At the r2SCAN level, monoclinic hafnium titanium nitride HfTiN2 (No. 5) shows a density of states within about 0.4 eV of the Fermi level of 0.403 states/eV per atom.
At the PBEsol level, a two-dimensional (2D) nanosheet of Ca2CuO2Br2 shows a work function of 5.50 eV.
According to r2SCAN, rhombohedral gold indium oxide AuInO2 (No. 166) has a density of states within about 0.4 eV of the Fermi level of 0.097 states/eV per atom.
At the PBEsol level, the orthorhombic iron antimonide FeSb2 (001) surface (No. 58) (6.2 Å thick) (remark: doubtful) shows a density of states within about 0.2 eV of the Fermi level of 0.912 states/eV per atom.
At the PBE level, a neutral In vacancy in rhombohedral indium aluminum oxide InAlO3 (No. 161) (supercell size: 40 atoms) shows a net spin moment of the cell of 3 μB and a largest spin moment on one atom of 0.394 μB.
According to r2SCAN, InGaSe2 (R3m) has a mean electron mass of 0.11 m_e.
According to PBEsol, the hexagonal tungsten nitride WN (11-20) surface (No. 186) (4.3 Å thick) has a work function of 3.75 eV. As measured, WN (phase not stated) has a work function of 5 eV.
According to WC, the trigonal SnSi2Ge3 (11-20) surface (No. 156) (H-passivated thin film, t = 4.0 Å) has an ionization energy of 4.85 eV.
According to AM05, neutral interstitial Pd in kotulskite (PdTe) (No. 194) (supercell size: 32 atoms) has a density of states within about 0.4 eV of the Fermi level of 0.503 states/eV per atom.
According to revPBE, YCoC2 (Amm2) (remark: doubtful: it includes the strain energy of another functional's geometry) has an energy of formation of -0.41 eV/atom.
At the r2SCAN level, the (100) surface of YTaGa6 (I4mm) (4.0 Å film) (remark: doubtful: it includes the strain energy of another functional's geometry) shows a surface energy of 1.11 J/m2.
At the r²SCAN+rVV10 level, a two-dimensional (2D) nanosheet of monoclinic Mo2S3Se (No. 11) (1 layer thick) (remark: doubtful) shows a hole mass (harmonic mean over directions) of 3.144 m_e.
According to PBE+D3(BJ), monoclinic tantalum vanadium oxide TaVO5 (No. 11) has a volume of 12.2 Å³/atom. In the lab, TaVO5 (Pnma) shows a volume of 16.19 Å³/atom (diffraction).
According to optB88-vdW, CuAu7 (Fm-3m) has a bulk modulus of 132 GPa.
According to r2SCAN, rhombohedral gallium aluminum antimonide Ga3AlSb4 (No. 160) has a computed widest gap near the Fermi level of 0.522 eV and a computed gap between filled and empty levels of 0.522 eV.
At the PBEsol level, the (110) surface of rock-salt ScN (Fm-3m) (11.1 Å film) shows a work function of 3.19 eV.
According to r2SCAN, In3Ga3PAs5 (Pmm2) has an energy of formation of -0.40 eV/atom.
According to LDA, NaLiTi2O4 (C2/m) has a density of states within about 0.2 eV of the Fermi level of 0.441 states/eV per atom.
At the r2SCAN level, a neutral K vacancy in rhombohedral potassium indium sulfide KInS2 (No. 166) (28-site supercell, all Δμ = 0 relative to the elemental phases) (remark: doubtful: it includes the strain energy of another functional's geometry) shows a defect formation energy of 3.61 eV.
According to SevenNet-0 (machine-learned potential), monoclinic scandium indium gallium nitride Sc3InGaN5 (No. 8) (remark: doubtful: the cell and its end members may not have kept one structure) has an energy of mixing from Sc3In2N5 and Sc3Ga2N5 in the C2/m structure of 8.033 meV/atom.
At the r2SCAN level, the tetragonal CsSeO4 (001) surface (No. 141) (7.3 Å thick) shows a density of states within about 0.2 eV of the Fermi level of 1.365 states/eV per atom.
According to PBEsol, tetragonal CsCdIBr2 (No. 123) (remark: doubtful: the cell and its end members may not have kept one structure) has an energy of mixing from CsCdBr3 and CsCdI3 in the Pm-3m structure of 9.211 meV/atom.
At the HSE06 level, the monoclinic sodium indium cobalt oxide Na3In2CoO6 (010) surface (No. 12) (14.1 Å thick) shows an electron affinity of 2.74 eV.
According to r2SCAN, the cubic niobium carbide NbC (110) surface (No. 216) (6.8 Å thick) has a work function of 3.93 eV. In experiments on NbC (Fm-3m), the work function is 4.02 eV (298 K).
At the PBE+D3(BJ) level, rhombohedral BiSbTe3 (No. 166) shows a lattice constant a of 4.328 Å and a lattice constant c of 60.13 Å.
At the r2SCAN level, the MnP-type NiSi (100) surface (7.8 Å thick) shows a surface energy of 2.34 J/m2.
According to LDA, the orthorhombic In2GaAs2Sb (010) surface (No. 44) (12.9 Å thick) (remark: doubtful: it includes the strain energy of another functional's geometry) has a surface energy of 0.68 J/m2.
According to PBE, the zincblende ZnSe (110) surface (12.2 Å thick) has a surface energy of 0.32 J/m2. Experiment gives the (110) surface of ZnSe (F-43m) a surface energy of 0.6 J/m² ((110) face, fracture energy, fracture experiments).
According to PBEsol, the zincblende MgSe (110) surface (No. 216) (12.6 Å thick) has an electron affinity of 3.61 eV.
At the LDA level, orthorhombic scandium aluminum nitride Sc2AlN3 (No. 63) (remark: doubtful: the gap is so narrow that the bands may be inverted) shows a hole mass (harmonic mean over directions) of 0.406 m_e.
At the SevenNet-0 (machine-learned potential) level, trigonal hafnium tungsten carbide HfWC (No. 156) (remark: without LO-TO splitting) shows a top optical phonon of 528 cm-1.
At the PBEsol level, tetragonal hafnium zirconium nitride HfZrN2 (No. 123) shows an energy of formation of -1.97 eV/atom.